Simulation summary

[MACE-MPA-0 (machine-learned potential)] zinc-blende gallium nitride, +1.5% strain applied along the [111] axis: energy relative to the unstrained structure = 2.792 meV atom⁻¹, uniaxial stress (tension positive) = 5.118 GPa
[PBEsol] cubic ceria (remark: without LO-TO splitting): highest optical phonon frequency at Γ = 434 cm-1; vs experiment: highest zone-centre phonon = 465 cm⁻¹ (fluorite)
[r²SCAN] TaNSe in #12: mean Se-site bond distance (CN = 2) = 2.629 Å
[PBE] RbCsCl₂ in #123, biaxially strained by +1% in the (001) plane (remark: without LO-TO splitting): highest optical phonon frequency at Γ = 140 cm-1
[PBE+D3(BJ)] ZnO (zinc oxide) in #166 (remark: doubtful): mh* (harmonic average over directions) = 0.779 m_e; vs experiment: ZnO (wurtzite, P63mc): hole mass = 0.59 m_e (single value)
[LDA] wurtzite cadmium selenide in #186: atomic volume = 27.6 Å³/atom; vs experiment: volume = 28.05 Å³/atom (diffraction)
[PBE] CdSiO3 in R32: computed E_gap = 1.52 eV; vs experiment: CdSiO3 (P21/c): band gap = 5.1 eV (powder, 10 K, synchrotron UV-VUV luminescence excitation edge)
[MACE-MPA-0 (machine-learned potential)] SnKCsCl₆ in #131: formation energy from the elements = -1.62 eV per atom
[HSE06@PBE] GaAlN2 in P3m1, +0.5% biaxial strain in the (0001) plane: computed E_gap = 4.16 eV
[revPBE] GaInSSe, free-standing 2D crystal, uniaxial strain of +4.8% in the sheet plane, transverse to the shortest primitive vector, no Poisson relaxation: computed E_gap = 1.19 eV
[GFN1-xTB (tight binding)] Al₃In₂NP₄ in #8, biaxially strained by -1% in the (010) plane: energy relative to the unstrained structure = 1.627 meV atom⁻¹, mean in-plane stress σ∥ (positive = tensile) = -1.239 GPa
[SevenNet-0 (machine-learned potential)] Ge₂SSe in #166: atomic volume = 21.7 Å³/atom